[MACE-MPA-0 (machine-learned potential)] Na2AlBS4 (space group C2): atomic volume = 19.8 Å3/atom
[PET-OMat-S (machine-learned potential)] PtAu3 (space group R-3m): atomic volume = 17.2 Å3/atom
[r²SCAN+D3(BJ)] rhombohedral SbSe2 (space group No. 166): atomic volume = 26.6 Å3/atom
[GGA-PBEsol] trigonal Cs4SeSO6 (space group No. 156): atomic volume = 23.8 Å3/atom
[GGA-PBEsol] hexagonal Y3IrNi2Al3 (space group No. 189): atomic volume = 18.1 Å3/atom
[r²SCAN] orthorhombic ordered Ba0.75Sr0.25O2 (space group No. 69): atomic volume = 17.4 Å3/atom
[r²SCAN] tetragonal Y2Zn2Al (space group No. 127): atomic volume = 21.6 Å3/atom
[r²SCAN] orthorhombic Mg2AgAuO4 (space group No. 65): atomic volume = 11.8 Å3/atom
[HSE] tetragonal Ca2Sn2SeS3 (space group No. 139): atomic volume = 24.6 Å3/atom
[GGA-PBEsol] monoclinic Ni4Au3In3 (space group No. 10): atomic volume = 16.4 Å3/atom
[r²SCAN] trigonal BaMnP2Se8 (space group No. 147): atomic volume = 25.3 Å3/atom
[PET-OMat-S (machine-learned potential)] BaAl2Te4 (space group P4/nbm): atomic volume = 36.6 Å3/atom; vs measured: volume = 34.77 Å³/atom (diffraction)
[GGA-PBEsol] monoclinic In5N2AsSb2 (space group No. 8): atomic volume = 24.2 Å3/atom
[rev-vdW-DF2] monoclinic ordered MoTe1.25S0.75 (space group No. 8): atomic volume = 23.2 Å3/atom
[DFT-LDA] rhombohedral In5N4P (space group No. 160): atomic volume = 17.0 Å3/atom
[vdW-DF3-opt1] orthorhombic Nb4W2SiGe3 (space group No. 38): atomic volume = 15.8 Å3/atom